Compound, Space group, Theory, Remark, Cell volume per atom [Å^3/atom], experiment
Li2Zn2AsP, P-4m2, PBE, -, 16.8, -
NaLi2Cu3Cl6, P31m, PBE, -, 21.6, -
IrCoSi2, P21, MACE-MPA-0 (machine-learned potential), -, 12.1, -
LuSc7Te, P-6, PBE, -, 24.9, -
L12 Pd3Fe, -, MEAM (force field), -, 14.2, -
FeCo2Ni3Pd2, Pm, PBEsol, -, 11.7, -
Pb2HfTiO6, P4mm, MACE-MPA-0+D3(BJ) (machine-learned potential), -, 13.5, -
hexagonal close-packed Pb, -, PBEsol, -, 29.9, volume = 29.31 Å³/atom (diffraction)
diamond-cubic Ge, -, r2SCAN, -, 22.9, volume = 22.63 Å³/atom (diffraction)
Tl3InS4, I422, optB86b-vdW, -, 25.7, -
TaNbMoWSe8, Pmm2, optB88-vdW, -, 22.3, -
HfSnO4, Pmma, AM05, -, 20.3, -
InGaAl2O6, Cm, SevenNet-0 (machine-learned potential), -, 11.2, -
rutile SnO2, P42/mnm, PBEsol, -, 12.2, volume = 11.92 Å³/atom (diffraction)
GaAl2P3, P3m1, PET-OMAD-S+D3(BJ) (machine-learned potential), -, 19.8, -
face-centered cubic Au, -, r2SCAN, -, 17.6, "volume = 16.88 Å³/atom (293 K, diffraction)"
Mg4Ag3Au, Im-3m, r2SCAN, -, 17.8, -
MoO3, P6/mmm, PET-MAD-S 1.6 (machine-learned potential), -, 14.9, MoO3 (Pnma): volume = 12.69 Å³/atom (diffraction)
W2Se3Te, C2/m, rev-vdW-DF2, -, 21.8, -
Cu3Sn, P63/mmc, LDA, -, 13.4, "Cu3Sn (Cmcm): volume = 14.29 Å³/atom (293 K, diffraction)"
zinc-blende SiGe, -, r2SCAN, -, 21.3, -
spinel Ni2GeO4, -, LDA, doubtful, 9.5, -
CrSiTe3, R-3, r²SCAN+rVV10, -, 27.9, -
Ge9SnSi2, Cm, GFN1-xTB (tight binding), -, 24.4, -
Pd4Se, P-42_1c, PET-MAD-S 1.6 (machine-learned potential), -, 15.9, -
C2Si, P3m1, r²SCAN+rVV10, -, 8.9, -
La2TaSbO8, Cm, PBEsol, -, 13.5, -
Zn2Zr4NiPdIn2, Amm2, SevenNet-l3i5 (machine-learned potential), doubtful: it relaxed to a cell whose proportions differ from the given one's by over 8%, 19.2, -
RbInBr4, P21/c, PBEsol, -, 34.2, -
In2Sc2Se3Te3, Imm2, PBEsol, -, 27.4, -
MgAgAs-type TiPtGe, -, SevenNet-l3i5 (machine-learned potential), -, 17.9, -
Hf2GeSi3N8, Pm, PBE, -, 12.8, -